- MgZn5Se2Te4 [P3m1], on the lattice of MgCd5Se2Te4: HSE06 hybrid DFT theoretical band gap 1.1 eV
- LaC2 [Fm-3m], on the lattice of LaN2: rSCAN theoretical band gap 0.0 eV [experiment: unstrained LaC2 (I4/mmm): band gap = 0 eV (a metal, no gap)]
- stibivanite (Sb₂VO₅) [C2/c], non-spin-polarized: r2SCAN meta-GGA energy relative to the ferromagnetically initialized configuration 475.2 meV per V atom
- Mg2Pt2ZnIn [P-4m2]: r²SCAN+D3(BJ)-ATM DOS near EF (about ±0.2 eV) 0.393 states/eV per atom
- InBiSe2 [R3m], R3m order with 55% unlike pairs: r2SCAN meta-GGA average volume per atom 30 Å³/atom
- tetragonal double perovskite AuAgCs₂Cl₆, under uniaxial strain of +2.4% in the [001] direction: rSCAN electron band mass 0.34 m0
- tetragonal Pt₆IrFe [I4/mmm], -1% (001) biaxial strain: PET-OMat-S (machine-learned potential) total energy per atom referenced to zero strain 2.749 meV atom⁻¹, average in-plane stress (tensile positive) -3.075 GPa
- cubic MgPb₃O [Pm-3m]: r2SCAN meta-GGA (remark: doubtful) DOS near EF (about ±0.2 eV) 0.366 states/eV per atom